compound, symmetry, system, functional, remark, result, measured
Sn7Ge3Si4, Cm, "Bi_Sn center (site 3 of 7), 1 out of 21", DFT (r2SCAN), -, lattice constant a 7.433 Å; lattice constant b 4.286 Å; lattice constant c 24.93 Å; mean distance from the doped site to its 4 nearest neighbours 2.833 Å; change in volume per atom 0.873 %, -
PbGeI4, C2/m, "sheet, 3 layers", rVV10, -, ionization potential 6.2 eV, -
Pt2PdAl, P4/mbm, "Hg substituting for Al, 1 in 8", DFT (r2SCAN), doubtful, substitution energy 2.9 eV, -
SrGa2O4, Fd-3m, -, DFT (PBEsol), -, volume 13 Å³ per atom, SrGa2O4 (P21/c): volume = 14.42 Å³/atom (diffraction)
caesium hexachloroosmate(IV) (Cs2OsCl6), Fm-3m, -, MACE-MPA-0 (machine-learned potential), -, longitudinal speed of sound in a polycrystal 1.887 km/s; transverse speed of sound in a polycrystal 1.059 km/s; elastic Debye temperature 109.0 K, -
CrFe4Rh, F-43m, "neutral v_Rh center, supercell size: 24 atoms", hybrid DFT (HSE06), -, density of states within about 0.4 eV of the Fermi level 0.472 states/eV per atom; spin polarisation near the Fermi level -41.58 %; net spin moment of the cell 65.49 μB; largest spin moment on one atom 3.714 μB, -
ordered TiW0.5Mo0.5S4, Imm2, "neutral v_S center (site 1 of 4), supercell size: 24 atoms", GFN1-xTB (tight binding), "doubtful: the average over energy may be far from the value at the Fermi level itself, and can even change the other way", density of states within about 0.4 eV of the Fermi level 0.530 states/eV per atom, -
Zr3Ti5PN7, P1, close pair, DFT (r2SCAN), -, shortest distance between the two P atoms 2.853 Å, -
WMoSi2, P4mm, "(110) surface, 6.7 Å film", DFT (r2SCAN), doubtful, density of states within about 0.2 eV of the Fermi level 0.536 states/eV per atom, -
SrAl, R-3m, "(11-20) surface, 6.7 Å film", HSE03, -, density of states within about 0.2 eV of the Fermi level 0.680 states/eV per atom, -
Nb3WCr8, P3m1, -, DFT (r2SCAN), -, density of states within about 0.4 eV of the Fermi level 1.091 states/eV per atom, -
V6GeSb, Pm-3, "Zn_Ge center, 1 out of 4", HSEsol, doubtful: the cell isn't fully relaxed, density of states within about 0.4 eV of the Fermi level 0.781 states/eV per atom, -
Sr2Hg3Al, P-6m2, -, DFT (r2SCAN), -, volume 28 Å³ per atom, -
LaPtSn, P31m, "neutral v_La center, relative to the pure elements, supercell of 27 atoms", DFT (PBEsol), -, formation energy 3.4 eV, -
NbPdSi, Pnma, -, DFT (LDA), -, density of states within about 0.4 eV of the Fermi level 0.576 states/eV per atom, -
InAlBAs3, Pm, -, PET-OMat-S (machine-learned potential), -, formation energy 0.0 eV per atom, -